DFT results

MgPb3Se2Te2 (R3m), point defect Sb_Se (next to 3 Mg and 3 Pb), 1 in every 8 substituted
functional: r2SCAN meta-GGA
unit-cell edge length a: 4.393 angstrom
average nearest-neighbor distance at the 6-coordinate dopant site: 3.075 angstrom
change in cell volume per atom: 0.786 %

La2SnO(100) surface (P4/nmm), 9.4 Å thick layer
functional: r2SCAN+D3(BJ)
surface energy γ: 1.14 J m-2

Sc4FeBi (C2/c)
functional: r2SCAN meta-GGA
DOS within ~0.4 eV of E_F: 0.807 states/eV per atom

MnFeB3 (Cmcm)
functional: MACE-MPA-0 (machine-learned potential)
volume: 7.4 Å³ per atom

Sr2YTaO6 (P21/c)
functional: MACE-MPA-0 (machine-learned potential)
volume: 14.5 Å³ per atom
experiment: volume = 14.04 Å³/atom (293 K, diffraction)

Ag2HPO4 (P3112)
functional: DFT (PBEsol)
formation energy per atom: -1.25 eV atom⁻¹

ZrRh5Al4(110) surface (P4/mmm), 8.4 Å thick layer
functional: HISS
calculated bandgap: 0.00 eV

ordered Ta5Ge2.5Si0.5 (F222), point defect W_Ta (4-fold site), 1 in every 20 substituted
functional: MACE-MPA-0 (machine-learned potential)
substitution energy: 0.32 eV

ScZr2Zn6(10-10) surface (P6/mmm), 6.4 Å thick layer
functional: r2SCAN meta-GGA
surface energy γ: 1.80 J m-2

Sc8C2BiPb3 (Amm2)
functional: PET-OMat-S (machine-learned potential)
formation energy per atom: -0.66 eV atom⁻¹

K2VCl3F(010) surface (Immm), 4.9 Å thick layer
functional: DFT (PBEsol)
remark: not the ground state
E_vac − E_CBM: 2.34 eV

NaLi2Sb (Fm-3m)
functional: r2SCAN+rVV10
remark: doubtful: it includes the strain energy of another functional's geometry
formation energy per atom: -0.70 eV atom⁻¹

Ti3Ga2N (P4132), point defect Va_Ga^{0}, supercell size: 24 atoms
functional: r2SCAN meta-GGA
average displacement of first-nearest-neighbor atoms away from the defect site: -0.013 angstrom
maximum atomic displacement in the host lattice: 0.163 angstrom

CuNi5Te8 (I-4m2), point defect Mg_Ni (4-fold site), 1 in every 10 substituted
functional: DFT (PBEsol)
DOS within ~0.4 eV of E_F: 0.618 states/eV per atom

TaMnPt2 (I4/mmm)
functional: DFT (PBEsol)
B_0: 250 GPa

ZrSn4S2Se8 (Cm)
functional: HSE06+D3(BJ)
m_e*: 0.58 m_e

SrBi2O6 (P-31m)
functional: r2SCAN+rVV10
hole effective mass m_h* harmonically averaged over directions: 3.757 m_e

zircon-type EuCrO4(100) surface, 3.6 Å thick layer
functional: DFT (PBEsol)
surface energy γ: 0.45 J m-2

ordered Cd0.6Hg0.4S0.2Te0.8(010) surface (P1), 4.5 Å thick layer
functional: SevenNet-l3i5+D3(BJ) (machine-learned potential)
surface energy γ: 0.28 J m-2

TiVGe (P4/nmm), point defect Si_Ge, 1 in every 8 substituted
functional: r2SCAN meta-GGA
DOS within ~0.4 eV of E_F: 0.566 states/eV per atom

Ag2CdSnS4 (Pmn21)
functional: PET-OMAD-S (machine-learned potential)
formation energy per atom: -0.35 eV atom⁻¹
experiment: Ag2CdSnS4 (phase not stated): formation enthalpy = -383.3 kJ/mol (298 K)

Zr6C2N, thin film exposing the (101) face, thickness ≈ 10 Å, indexed as {301} in the underlying tetragonal cell
functional: DFT (PBEsol)
DOS within ~0.2 eV of E_F: 0.761 states/eV per atom

Ir2Rh9Co (P4/mmm), point defect Va_Ir^{0}, 48-atom supercell, elemental reference states
functional: r2SCAN meta-GGA
remark: not the ground state
formation energy E_f: 1.62 eV

Pb2CdSnTe4 (R3m)
functional: r2SCAN meta-GGA
volume: 32.5 Å³ per atom